Calculated properties

PBEsol run on tetragonal MoW2 (space group P4/mmm, tetragonal) finished: V/N = 16 Å³ per atom
PBEsol run on monoclinic Ac4SSe3Te2 (space group Cm, monoclinic), -0.5% uniaxial strain parallel to [010] finished: V/N = 34 Å³ per atom
r²SCAN run on CsLiCdTeSe (space group C2221) finished: V/N = 32 Å³ per atom
r²SCAN run on BaSr2Ca3Mg6 (space group C2/m) finished: V/N = 35 Å³ per atom
HSE06 run on orthorhombic InLuO3 (space group Imma, orthorhombic) finished: V/N = 13 Å³ per atom
LDA run on tetragonal CsSeTl (space group P4/nmm, tetragonal) finished: V/N = 35 Å³ per atom
PBEsol run on tetragonal CIn4N2O (space group I-42m, tetragonal) finished: V/N = 16 Å³ per atom
HSE06+D3(BJ) run on monoclinic tantalum disulfide (TaS2) (space group Cm, monoclinic) finished: V/N = 18 Å³ per atom; vs experimental value: TaS2 (Fmm2): volume = 35.06 Å³/atom (diffraction)
r²SCAN run on monoclinic lead hafnate (PbHfO3) (space group C2/m, monoclinic) finished: V/N = 15 Å³ per atom; vs experimental value: PbHfO3 (Pbam): volume = 14.12 Å³/atom (diffraction)
PET-MAD-S 1.6 (machine-learned potential) run on MgScTi (space group I4mm) finished: V/N = 21 Å³ per atom
r²SCAN run on monoclinic AsPPdRb2 (space group P21/m, monoclinic), biaxial ε∥ = -1.2%, (001) plane finished: V/N = 30 Å³ per atom
SevenNet-l3i5 (machine-learned potential) run on tetragonal Hf2N2S (space group I4/mmm, tetragonal) finished: V/N = 20 Å³ per atom
PBEsol run on tetragonal Ge4Hf3Sb4Zr (space group I4mm, tetragonal), P = 4 GPa finished: V/N = 20 Å³ per atom
HISS+SOC run on monoclinic Ge5SSeTe3 (space group Cm, monoclinic), biaxial ε∥ = +2%, (001) plane finished: V/N = 26 Å³ per atom
PBEsol run on monoclinic AsCdFMgO4 (space group C2/c, monoclinic) finished: V/N = 12 Å³ per atom
PBEsol run on orthorhombic AlCu (space group Cmmm, orthorhombic) finished: V/N = 15 Å³ per atom; vs experimental value: AlCu (C2/m): volume = 14.03 Å³/atom (diffraction)